KSb (P21/c): calculated and measured properties

Density
- calculated, r²SCAN: 3.46 g/cm³
- calculated, LAK: 3.37 g/cm³
- calculated, r²SCAN+D3: 3.58 g/cm³
- calculated, r²SCAN+rVV10: 3.56 g/cm³
- calculated, GGA-PBE: 3.355 g/cm³
- measured: 3.52 g/cm³ (X-ray)
- measured: 3.571 g/cm³ (LiAs type, single crystal, X-ray density, X-ray diffraction)

Volume
- calculated, rVV10: 38.35 Å³/atom
- calculated, DFT-LDA: 35.11 Å³/atom
- calculated, PET-OMat-S (machine-learned potential): 39.99 Å³/atom
- calculated, r²SCAN+D3: 37.26 Å³/atom
- calculated, PBE0: 38.74 Å³/atom
- calculated, HSE: 38.82 Å³/atom
- calculated, r²SCAN: 38.58 Å³/atom
- calculated, AM05: 38.53 Å³/atom
- calculated, GGA-PBE: 39.72 Å³/atom
- calculated, LAK: 39.59 Å³/atom
- calculated, revPBE: 42.06 Å³/atom
- calculated, r²SCAN+rVV10: 37.47 Å³/atom
- calculated, GGA-PBEsol: 37.36 Å³/atom
- calculated, BLYP: 42.34 Å³/atom
- measured: 37.95 Å³/atom (diffraction)

Formation energy
- calculated, HSE: -0.5 eV/atom
- calculated, AM05: -0.405 eV/atom
- calculated, GGA-PBEsol: -0.421 eV/atom
- calculated, DFT-LDA: -0.464 eV/atom
- calculated, r²SCAN: -0.583 eV/atom
- calculated, PBE+D3: -0.434 eV/atom
- calculated, r²SCAN+rVV10: -0.568 eV/atom
- calculated, PBE0: -0.52 eV/atom
- calculated, r²SCAN-L: -0.56 eV/atom
- calculated, GGA-PBE: -0.444 eV/atom
- calculated, vdW-DF3-opt2: -0.465 eV/atom
- calculated, PET-OMAD-S (machine-learned potential): -0.422 eV/atom
- calculated, vdW-DF2: -0.547 eV/atom
- calculated, RPBE: -0.447 eV/atom
- measured: -83 kJ/mol, or -0.43 eV/atom (formation enthalpy, 298 K, thermochemical tables)

Band gap
- calculated, DD-r²SCANH with spin-orbit coupling, on the r²SCAN+rVV10 structure: 1.48 eV
- calculated, HSE06, on the r²SCAN+rVV10 structure: 1.23 eV
- calculated, evGW0, on the r²SCAN+rVV10 structure: 1.69 eV
- calculated, DFT-LDA: 0.71 eV
- calculated, AM05: 0.70 eV
- calculated, HSE06+D3: 1.33 eV
- calculated, HSE: 1.23 eV
- calculated, r²SCAN: 0.93 eV
- calculated, an optimally tuned hybrid with spin-orbit coupling, on the r²SCAN+rVV10 structure: 1.42 eV
- calculated, an optimally tuned hybrid with spin-orbit coupling: 1.39 eV
- calculated, revPBE+D3: 0.80 eV
- calculated, revTPSS: 0.80 eV
- calculated, G0W0 from r²SCAN, plus r²SCAN's shift by spin-orbit coupling, on the r²SCAN+rVV10 structure: 1.52 eV
- calculated, PBE0: 1.83 eV
- measured: 0.9 eV